Sc3AlN4 (space group C2/m), (010) surface, 6.2 Å film | PET-OMat-S (machine-learned potential) | γ$_{surf}$ 2.3 J m-2
Al$_{2}$NiRh (space group P4/mmm), (110) surface plane, 6.3 Å film | revPBE (remark: doubtful: it includes the strain energy of another functional's geometry) | γ$_{surf}$ 1.7 J m-2
Ge$_{3}$Si (space group P-4m2), aluminum substitutional on germanium (next to 4 Ge), 1 in 24 | PET-MAD-S 1.6 (machine-learned potential) | substitution energy 0.0 eV
TiNi3-type Pd$_{3}$Th | r2SCAN | ΔH$_{f}$ -1.0 eV per atom; vs experiment: formation enthalpy = -0.892 eV per atom (give or take 0.033, by high-temperature direct synthesis calorimetry)
hcp La (space group P63/mmc), (10-10) surface, 15.9 Å film | PBE (remark: doubtful: the k-mesh, or the interpolation on it, may be too coarse) | density of states N(E) averaged over approximately E$_{F}$ ± 0.2 eV 1.775 states/eV per atom
BiNbLi$_{2}$O$_{6}$ (space group R3) | PBE | lattice constant a 5.404 angstrom | unit-cell parameter c 14.59 angstrom
β-tin Si, (001) surface plane, 16.5 Å film | revPBE | density of states N(E) averaged over approximately E$_{F}$ ± 0.2 eV 0.367 states/eV per atom
ZnGePAs (space group R3m), neutral vacant zinc site, 28-atom cell | PBEsol | density of states N(E) averaged over approximately E$_{F}$ ± 0.4 eV 0.203 states/eV per atom
ZnO | Tersoff (force field) | cell volume per atom 12 Å3/atom; vs experiment: volume = 11.90 Å³/atom (293 K, diffraction)
ZrHfPb$_{2}$O$_{6}$ (space group R3m) | HSE06@PBE | calculated VBM–CBM gap 4.5 eV
alpha-SnSe (space group Pnma), sheet, 1 layer | rev-vdW-DF2 (remark: doubtful: the k-points may have missed a band edge, or a crossing of bands) | conduction band minimum below the vacuum level 3.5 eV; vs experiment: SnSe (orthorhombic (GeS-type, Pnma)): electron affinity = 4.03 eV ((100) face, photoemission plus optical absorption)
Pb$_{2}$OFCl (space group Cmme) | PBEsol (remark: doubtful: it includes the strain energy of another functional's geometry) | ΔH$_{f}$ -1.6 eV per atom
Ca2HfGeO6 (space group Fm-3m) | MACE-MPA-0 (machine-learned potential) | polycrystalline Poisson's ratio ν (Hill average) 0.332 | longitudinal acoustic velocity (polycrystalline average) 6.649 km s⁻¹ | S-wave velocity of the polycrystalline material 3.338 km s⁻¹ | θ$_{D}$^el 484.7 K
scheelite-type LuVO4 (space group I41/a), neutral O vacancy, 24-atom cell, from the pure elements | AM05 (remark: doubtful: it includes the strain energy of another functional's geometry) | formation energy E$_{f}$ 5.4 eV
ZnSc$_{2}$SiO$_{6}$ (space group P2$_{1}$/c), neutral vacant silicon site, 40-atom cell | PBEsol | average outward movement of the atoms coordinating the defect site 0.171 angstrom | largest displacement magnitude among host-lattice atoms 0.277 angstrom
NiPd (space group R-3m) | PW91 | net spin moment 0.5 μ_B/atom
BaCO$_{3}$ (space group R3m), (11-20) surface plane, 10.8 Å film | PET-MAD-S 1.6 (machine-learned potential) | γ$_{surf}$ 0.6 J m-2
Zn$_{3}$CdS$_{2}$Se$_{2}$ (space group Cmm2), neutral zinc antisite on the cadmium site, 32-atom cell, from the pure elements | MACE-MPA-0 (machine-learned potential) | formation energy E$_{f}$ -0.3 eV
LaNiBN (space group P4/nmm), (100) surface, 5.6 Å film | PET-OMat-S (machine-learned potential) | γ$_{surf}$ 1.4 J m-2
ZrNbN2 (space group P-6m2) | PBEsol | lattice constant a 3.041 angstrom | unit-cell parameter c 5.513 angstrom | crystallographic density D$_{x}$ 7.977 g/cm^3 | mean nearest-neighbour (NN) spacing 2.215 angstrom | minimum atomic pair distance r$_{min}$ 2.197 angstrom
LiZn (space group Pm-3m) | PBEsol | density of states N(E) averaged over approximately E$_{F}$ ± 0.2 eV 0.304 states/eV per atom | average Fermi velocity 10.50 10⁵ m/s
HfZr2N3 (space group P-3m1), (10-10) surface, 11.1 Å film | PET-OMat-S (machine-learned potential) | γ$_{surf}$ 2.3 J m-2
CdSiCTe (space group R3m), indium substitutional on cadmium, 1 in 7 | PBEsol | density of states N(E) averaged over approximately E$_{F}$ ± 0.4 eV 0.198 states/eV per atom
NaLiSe2 (space group P3m1) | PET-OMat-S (machine-learned potential) | cell volume per atom 23 Å3/atom
HfZr2Ti3H6 (space group Pm) | PBE | crystallographic density D$_{x}$ 6.141 g/cm^3 | mean nearest-neighbour (NN) spacing 1.921 angstrom | lattice constant a 5.695 angstrom | b lattice parameter 3.125 angstrom | unit-cell parameter c 7.785 angstrom | lattice parameter β (conventional cell) 94.81 degrees
Ba2Pd4Bi3As (space group I4mm) | r2SCAN | crystallographic density D$_{x}$ 8.769 g/cm^3 | mean nearest-neighbour (NN) spacing 2.832 angstrom | lattice constant a 6.470 angstrom | unit-cell parameter c 12.69 angstrom | avg. distance from As to its 6 NNs 2.770 angstrom | avg. distance from Bi to its 6 NNs 2.925 angstrom
Nb$_{3}$Ti$_{7}$Si$_{6}$ (space group P-62m), tantalum substitutional on titanium (8-fold site), 7.14% Ta | PBEsol | density of states N(E) averaged over approximately E$_{F}$ ± 0.4 eV 0.835 states/eV per atom
NiSi (space group Pmmn), (001) surface plane, 4.7 Å film | PBE | E$_{vac}$ − E$_{F}$ 4.6 eV; vs experiment: NiSi (Pnma): work function = 4.82 eV
Fe$_{2}$Se$_{3}$O$_{9}$ (space group P6$_{3}$/m), neutral vacant iron site, 28-atom cell, from the pure elements | PBEsol (remark: not the ground state) | formation energy E$_{f}$ 4.1 eV
EuGe2-type CaSi2 (space group P-3m1), (11-20) surface, 5.8 Å film | LDA (remark: doubtful: it includes the strain energy of another functional's geometry) | γ$_{surf}$ 1.1 J m-2
Hf2InC MAX phase (space group P63/mmc), (10-10) surface, 14.4 Å film | MACE-MPA-0 (machine-learned potential) | γ$_{surf}$ 2.1 J m-2
AlNiReLu (space group F-43m) | PBEsol | cell volume per atom 15 Å3/atom